DFT results

Task: estimate the r2SCAN result for Hg<sub>4</sub>CdSe<sub>2</sub>Te<sub>3</sub> (space group C2/m, no. 12) (at 1.5 GPa).
Answer: maximum first-shell bond length around cadmium 2.912 angstrom and (V − V<sub>0</sub>)/V<sub>0</sub> -2.915 %

Q: What does HSE06 give for Pb<sub>4</sub>CdZnSr<sub>4</sub>O<sub>2</sub>S<sub>12</sub> (space group P-4, no. 81)?
A: The bulk modulus is 39 GPa.

Q: What does SOGGA11 give for MgScGa6 (space group P4/mmm)?
A: The density of states within about 0.2 eV of the Fermi energy is 0.502 states/eV per atom.

Q: What does r2SCAN give for Pb2FeNbO6 (space group Fm-3m) (+2.4% uniaxial strain along [110], other dimensions held) (remark: not the ground state)?
A: The magnetic moment per atom is 0.50 μB/atom.

Q: What does r2SCAN give for GaIn<sub>2</sub>PAs<sub>2</sub> (space group Imm2, no. 44)?
A: The lowest Γ-point phonon frequency excluding acoustic modes (imaginary reported as negative) is 56.36 cm⁻¹.

Q: What does optB88-vdW give for In<sub>2</sub>CuNi<sub>2</sub> (space group P-3m1, no. 164)?
A: The density of states within about 0.2 eV of the Fermi energy is 0.569 states/eV per atom.

Q: What does rVV10 give for C<sub>8</sub>H<sub>20</sub>AuF<sub>6</sub>N<sub>4</sub>P (space group C2/m, no. 12) (at 1 GPa)?
A: The cell volume per atom is 8.6 Å³ per atom.
Experiment gives C8H20AuF6N4P (C2/m) at ambient pressure a volume of 9.40 Å³/atom (90 K, diffraction).

Task: estimate the HLE16 result for C<sub>12</sub>H<sub>20</sub>CoN<sub>2</sub>O<sub>12</sub> (space group C2/m, no. 12) (at 0.5 GPa).
Answer: maximum local spin moment 2.694 μB

Q: What does HSE06 give for ZnPd<sub>2</sub>Ag (space group P4/mmm, no. 123) (started as Cmmm)?
A: The computed electronic band gap is 0.00 eV.

Task: estimate the WC result for NiPt<sub>2</sub>Ru<sub>3</sub> (space group P3m1, no. 156).
Answer: density of states within about 0.2 eV of the Fermi energy 1.270 states/eV per atom

Task: estimate the r2SCAN+rVV10 result for Sn<sub>2</sub>As<sub>2</sub>Te<sub>5</sub> (space group P-3m1, no. 164) (P-3m1 order with 29% unlike pairs).
Answer: cell volume per atom 29.7 Å³ per atom

Q: What does WC give for Cu<sub>3</sub>Nb (space group Fm-3m, no. 225)?
A: The cell volume per atom is 12.9 Å³ per atom.